Calculated properties

lead metagermanate (space group R3̄) by r2SCAN+rVV10 -> ρ 7.25 g/cm3, decomposition energy (negative if stable) -16 meV per atom, cohesive energy per atom 4.83 eV/atom; vs measured: PbGeO3 (phase not stated): density 6.54 g/cm³ (single crystal)
CaMnTc₂O₆ (calcium manganese technetium oxide) (space group R3) by r2SCAN+U -> formation energy -2.16 eV/atom
CuNiMnO4 (space group Imma) by r2SCAN+U -> formation energy -1.37 eV/atom
barium arsenate (space group R3̄m), gap: HSE06, wavelength: 589, thickness: 500 by r2SCAN with independent particles and HSE06's gap -> ε∞ (IPA) 3.22
LaIrPtSi₂ (lanthanum iridium platinum silicide) (space group P4/nmm) by r2SCAN -> magnetic moment per atom 0.00 μB/atom
SrSiTeO₆ (space group P3̄1c) by r2SCAN -> V/N 12.8 Å³ per atom
CdMn3S4 (space group I-42m) by r2SCAN -> magnetic moment per atom 0.00 μB/atom
ReCo2Pd2 (space group I4/mmm), double counting: fixed, kelvin: 600 by PBEsol+DMFT at 600 K with a fixed double counting -> magnetic-ion share of the DMFT DOS at the gap edge where that share is smaller (0 if gapless or if a wide band sets the gap) 0.0 %
K₂CoVF₆ (potassium cobalt vanadium fluoride) (space group I4/mmm) by r2SCAN+rVV10 -> maximum local moment m_max 2.44 μ_B, spontaneous magnetization 0.00 T, energy by which FM order is favored over the best competing order -56 meV per magnetic atom
CsSnI3 (space group C2/m) by r2SCAN+rVV10 -> formation energy -1.03 eV/atom
Eu2NiCuAs2 (space group Pc) by r2SCAN -> V/N 20.4 Å³ per atom
NaGd₃F₁₀ (sodium gadolinium fluoride) (space group R3) by PBE -> calculated smallest direct band-gap energy Eg,dir 3.66 eV
K₂CdAu₂C₆N₆ (space group C2/m) by r2SCAN -> ρ 3.59 g/cm3, decomposition energy (negative if stable) 278 meV per atom, cohesive energy per atom 4.88 eV/atom
Fe₂O₉P₂ (space group P1̄) by r2SCAN+U -> magnetic moment per atom 0.00 μB/atom
GdC₆ (gadolinium carbide) (space group P6/mmm) by r2SCAN -> maximum local moment m_max 7.08 μ_B, spontaneous magnetization 0.00 T, spin polarization ratio at the Fermi energy (absolute value) 0.0 %, energy by which FM order is favored over the best competing order -31 meV per magnetic atom
NaMg2AlS4 (space group I-42m) by r2SCAN -> V/N 22.7 Å³ per atom
Mg(PO₂F₂)₂·2H₂O (space group P1̄) by HSE06+D3 -> calculated smallest direct band-gap energy Eg,dir 7.52 eV, ρ 2.32 g/cm3, decomposition energy (negative if stable) 14 meV per atom
KCu₃O₂ (potassium copper oxide) (space group P3̄m1) by r2SCAN+rVV10 -> formation energy -0.75 eV/atom
intermetallic EuPdZn (space group Pnma) by r2SCAN -> ρ 8.55 g/cm3, decomposition energy (negative if stable) -34 meV per atom, cohesive energy per atom 3.24 eV/atom, density of states at the Fermi level 0.57 per eV per atom
intermetallic ScOs₂ (space group Fd3̄m), compare: structure by LDA against the same structure -> LDA energy above the lower-energy polymorph in the trial report 70 meV per atom
Al₃RhO₆ (aluminum rhodium oxide) (space group R3̄) by r2SCAN+rVV10 -> formation energy -2.71 eV/atom
RaIn₂Te₄ (radium indium telluride) (space group I422) by r2SCAN+rVV10 -> V/N 38.9 Å³ per atom
TlBiCl₄ (thallium bismuth chloride) (space group C2/c) by PBE -> formation energy -1.07 eV/atom
tetragonal silver indium selenide by r2SCAN -> V/N 28.1 Å³ per atom; vs measured: volume 27.27 Å³/atom (diffraction)
Li4AgCrCl8 (space group Cmmm) by r2SCAN+U -> ρ 2.82 g/cm3, decomposition energy (negative if stable) 15 meV per atom
lithium hexafluoroaurate (space group R3̄) by r2SCAN, quasi-harmonic to first order -> αV/3 at room temperature (r2SCAN) 47.0 ppm/°C, r2SCAN Grüneisen parameter γ at room temperature 1.07, thermal pressure coefficient αK_T at room temperature calculated with r²SCAN 2.92 MPa/K
beryllium aluminate (space group R3m) by PBE0 -> V/N 8.1 Å³ per atom; vs measured: BeAl2O4 (Pnma): volume 8.14 Å³/atom (diffraction)
potassium hydrosulfide (space group R3m) by PBE -> ρ 1.65 g/cm3, decomposition energy (negative if stable) -149 meV per atom, cohesive energy per atom 2.85 eV/atom; vs measured: KHS (trigonal, R-3m): density 1.7 g/cm³
CsAsS₂ (space group R3m) by HSE06 -> calculated band-gap energy 3.17 eV
semi-Heusler copper manganese antimonide by r2SCAN+rVV10 -> magnetic moment per atom 0.00 μB/atom
Cs₂Ba₂V₃F₁₂ (cesium barium vanadium fluoride) (space group P3̄m1) by r2SCAN+U -> maximum local moment m_max 2.23 μ_B, spontaneous magnetization 0.00 T, energy by which FM order is favored over the best competing order -75.4 meV per magnetic atom
BaSr₅O₆ (barium strontium oxide) (space group P4/mmm) by r2SCAN -> V/N 17.9 Å³ per atom